HSE06 run on PtFe4Hf in F-43m, neutral hafnium vacancy, periodic cell with 24 atoms (remark: doubtful) finished: cell spin magnetic moment = 44.48 Bohr magnetons
PBEsol run on Fe2UP2 in I4/mmm, manganese-for-iron substitution, site fraction 1/10 finished: substitution energy E_sub = 0.05 eV
HSE06+D3(BJ) run on GaSF in P3m1, two-dimensional structure, 2 ML (remark: doubtful) finished: VBM depth below vacuum = 4.20 eV
r2SCAN+D3(BJ) run on Cs2MoOCl5 in I4mm, (100) surface, 3.6 Å film (remark: doubtful: it includes the strain energy of another functional's geometry) finished: surface formation energy = 0.18 J/m²
r2SCAN+SOC run on PdRh3Y4 in P4/mmm, neutral rhodium vacancy (site 2 of 3), 32-atom supercell, referenced to the pure elements (remark: doubtful: it includes the strain energy of another functional's geometry) finished: defect formation enthalpy ΔHf = 1.82 eV
HSE06 run on Rb2HgGeSe4 in I-42m finished: calculated Eg (direct) = 2.649 eV, mh* (harmonic average over directions) = 0.742 mₑ
SCAN+rVV10 run on AlIn7As5Sb3 in Pm finished: calculated gap between the highest occupied and lowest unoccupied levels = 0.000 eV
PBEsol run on (110)-oriented Ag5Zr surface in C2/m, t_film = 11.0 Å finished: work function = 4.27 eV
HISS run on SnTiHfS6 in Cm, two-dimensional structure, 3 ML finished: CBM effective mass = 0.46 mₑ
PBEsol run on HgCdMg2Se4 in P3m1 finished: calculated widest gap in the density of states around EF = 0.488 eV, calculated gap between the highest occupied and lowest unoccupied levels = 0.488 eV
mBEEF run on Al5RhTi in P4/mmm, neutral aluminum vacancy (12-fold site), periodic cell with 28 atoms finished: density of states N(E) averaged over approximately EF ± 0.4 eV = 0.359 states/eV per atom
r2SCAN run on Pt3CdMgSi in R3m finished: E_mix (ref. Mg2Pt3Si and Cd2Pt3Si, both R-3m) = -7.713 meV/atom
PBEsol run on ZrAgAl, (001) film, about 11 Å thick (on the ordered crystal's own axes), with Au for the outermost Ag finished: density of states N(E) averaged over approximately EF ± 0.2 eV = 0.643 states/eV per atom
r2SCAN run on (010)-oriented Ru5Cr surface in Cm, t_film = 8.0 Å finished: density of states N(E) averaged over approximately EF ± 0.2 eV = 1.132 states/eV per atom
HSE06 run on (100)-oriented Bi2HgSn2 surface in P-1, t_film = 17.6 Å (remark: doubtful: it includes the strain energy of another functional's geometry) finished: surface formation energy = 0.36 J/m²
r2SCAN run on Ag2Pd3Pt in P21/m finished: a = 8.019 Å, b lattice parameter = 2.775 Å, lattice parameter c = 8.445 Å, volumetric mass density = 12.90 g/cm^3, mean distance to the closest neighbouring atom = 2.773 Å, conventional unit-cell parameter β = 90.84 deg
r2SCAN+rVV10 run on Co4Hf3Ge2Si2 in Immm, neutral germanium vacancy, 33-atom supercell, referenced to the pure elements finished: defect formation enthalpy ΔHf = 3.11 eV
mBEEF run on La6Pd9Au3Si2Sb10 in P1, middle pair finished: density of states N(E) averaged over approximately EF ± 0.4 eV = 0.358 states/eV per atom
r2SCAN+D3(BJ) run on ordered Na0.75Li0.25N3 in C2/m finished: mh* (harmonic average over directions) = 2.141 mₑ
r2SCAN run on GaIn2P3 in Pmn21, neutral gallium-on-phosphorus antisite (next to 4 In), 24-atom supercell, referenced to the pure elements (remark: doubtful) finished: defect formation enthalpy ΔHf = 2.39 eV
HSE06 run on AlSc2YO6 in R3, silicon-for-aluminum substitution, site fraction 1/4 finished: substitution energy E_sub = 3.98 eV
r2SCAN run on Zn3PdY3Ge2 in P31m, neutral yttrium vacancy, 54-atom supercell, referenced to the pure elements finished: defect formation enthalpy ΔHf = 3.68 eV
PBEsol run on Ti4HfC2N3 in R3m, neutral carbon vacancy (next to 6 Ti), periodic cell with 40 atoms finished: density of states N(E) averaged over approximately EF ± 0.4 eV = 0.332 states/eV per atom
PBEsol run on HfTi2C in Cmmm, (100) surface, 4.6 Å film finished: surface formation energy = 2.02 J/m²
r2SCAN run on Pt2In3 in P-3m1, (10-10) surface, 3.9 Å film finished: density of states N(E) averaged over approximately EF ± 0.2 eV = 0.660 states/eV per atom
PET-MAD-S 1.6 (machine-learned potential) run on Au5SnAs2 in Immm finished: E_form = 0.15 eV atom⁻¹
PBEsol run on InNb3 in Pm-3n, lithium-for-indium substitution, site fraction 1/8 finished: substitution energy E_sub = 1.79 eV
r2SCAN run on Zn3PtY2 in Pmm2, neutral zinc vacancy (next to 1 Pt and 2 Zn), 24-atom supercell, referenced to the pure elements finished: defect formation enthalpy ΔHf = 1.57 eV
HSEsol run on Th3As4 in I-43d finished: calculated widest gap in the density of states around EF = 0.638 eV, calculated gap between the highest occupied and lowest unoccupied levels = 0.638 eV; vs experiment: band gap = 0.43 eV (experimental value quoted from the Gmelin handbook)
SevenNet-0 (machine-learned potential) run on Zn2Co6C in P4/mmm finished: V/N = 11.0 A^3/atom
SevenNet-l3i5 (machine-learned potential) run on CrTa2C3 in P-3m1, neutral chromium vacancy, 48-atom supercell, referenced to the pure elements finished: defect formation enthalpy ΔHf = 2.97 eV
r2SCAN run on NiPd2CoFe4 in P4mm finished: magnetic moment = 1.90 μ_B/atom